First-principles data

With DFT-PBEsol, we obtain for the (100) surface of CrCuF$_4$ (space group No. 65) (10.1 Å thick layer) a net magnetic moment μ of 0.57 μB/atom.

With DFT (r2SCAN), we obtain for Fe3Co2 (space group R-3m) a net magnetic moment μ of 2.40 μB/atom.

Calculations on a (0001) surface slab of nickel (about 10 Å thick, with cobalt in place of the outermost nickel) with DFT (LDA) yield a net magnetic moment μ of 1.04 μB/atom.

With DFT-PBE, we obtain for L10 CoPt (space group P4/mmm) a net magnetic moment μ of 1.13 μB/atom. Measurements on it find a net moment of 1.2 μB/atom.

Calculations on the (0001) surface of SnFe$_3$ (space group No. 194) (4.3 Å thick layer) with DFT (r2SCAN) yield a net magnetic moment μ of 2.05 μB/atom.

Calculations on L12 PtFe$_3$ with revPBE yield a net magnetic moment μ of 2.14 μB/atom. In the lab, it shows a saturation moment per atom of 2.2 μB (Cu3Au (L1_2) type, ordered, extrapolated to 0 K, magnetization).

Calculations on the (100) surface of Cu2Sb-type diiron arsenide (3.7 Å thick layer) with DFT (r2SCAN) yield a net magnetic moment μ of 1.96 μB/atom.

Calculations on pyrophanite (MnTiO3) (space group R-3) with DFT-PBEsol (remark: not the ground state) yield a net magnetic moment μ of 1.00 μB/atom.

With HSEsol, we obtain for ZnCoMn$_2$F$_8$ (space group No. 10) a net magnetic moment μ of 1.08 μB/atom.

Calculations on Bi$_2$MnS$_2$Te$_2$ (space group No. 160) with rev-vdW-DF2 yield a net magnetic moment μ of 0.71 μB/atom.

Calculations on a (001) surface slab of niobium (about 12 Å thick, with iron in place of the outermost niobium) with DFT-PBE (remark: doubtful) yield a net magnetic moment μ of 0.57 μB/atom.

Calculations on LaAlFe2O6 (space group R32) with DFT-PBEsol yield a net magnetic moment μ of 0.60 μB/atom.

Calculations on dhcp cobalt (space group No. 194) with RPBE yield a net magnetic moment μ of 1.65 μB/atom. Experimentally, Co (fcc, Fm-3m) has a saturation moment per atom of 1.7 μB (approximate value).

Calculations on the (100) surface of AlCoPt (space group No. 107) (5.5 Å thick layer) with DFT-PBEsol yield a net magnetic moment μ of 0.58 μB/atom.

Calculations on a (111) surface slab of Cu$_3$Al (about 8 Å thick, with iron in place of the outermost aluminum) with revPBE yield a net magnetic moment μ of 0.39 μB/atom.

Calculations on the (001) surface of molybdenum ditelluride (space group No. 205) (10.1 Å thick layer) with DFT-PBE (remark: doubtful: the cells may differ in a second way, such as a distortion that only some of them made, so their differences needn't come from the stated change) yield a net magnetic moment μ of 0.40 μB/atom.